Simulation summary

1. Zn7S4Se3 (space group R3m), R3m order with 14% unlike pairs: r²SCAN density 4.675 g/cm³, mean distance to the nearest neighbour 2.366 Å, lattice constant a 3.893 Å, lattice constant c 66.79 Å
2. magnesium selenate (MgSeO4) (space group Cmcm): PBEsol density 3.792 g/cm³, mean distance to the nearest neighbour 1.713 Å, lattice constant a 5.439 Å, lattice constant b 8.223 Å, lattice constant c 6.550 Å, mean distance from the Mg site to its 6 nearest neighbours 2.106 Å
3. CoPtSi2Ge2 (space group R-3m): PBEsol density 8.335 g/cm³, mean distance to the nearest neighbour 2.369 Å, lattice constant a 3.921 Å, lattice constant c 20.45 Å, mean distance from the Pt site to its 8 nearest neighbours 2.559 Å
4. aluminum monoselenide (AlSe) (space group I4/mcm): r²SCAN density 3.692 g/cm³, mean distance to the nearest neighbour 2.548 Å, lattice constant a 7.957 Å, lattice constant c 6.021 Å, mean distance from the Al site to its first shell of neighbours 3.017 Å
5. orthorhombic GeS (space group Pnma): rVV10 density 3.912 g/cm³, mean distance to the nearest neighbour 2.486 Å, lattice constant a 10.81 Å, lattice constant b 3.724 Å, lattice constant c 4.417 Å, shortest distance from Ge to another atom 2.486 Å; vs experiment: density 4.24 g/cm³ (single crystal, 298 K), a = 10.44, b = 3.65, c = 4.3 Å (diffraction, on the paper's own axes)
6. FeAg3 (space group Pm-3m): PBE (remark: not the ground state) density 9.383 g/cm³, mean distance to the nearest neighbour 2.874 Å, lattice constant a 4.065 Å, mean distance from the Fe site to its 12 nearest neighbours 2.874 Å
7. Al4TeSeS2 (space group P3m1): PBE+D3(BJ) density 3.232 g/cm³, mean distance to the nearest neighbour 2.438 Å, lattice constant a 3.723 Å, lattice constant c 16.20 Å, mean distance from the Al site to its 4 nearest neighbours 2.472 Å
8. SnGeCO (space group R3m): PBEsol density 6.239 g/cm³, mean distance to the nearest neighbour 2.074 Å, lattice constant a 3.680 Å, lattice constant c 14.94 Å, mean distance from the Sn site to its 4 nearest neighbours 2.199 Å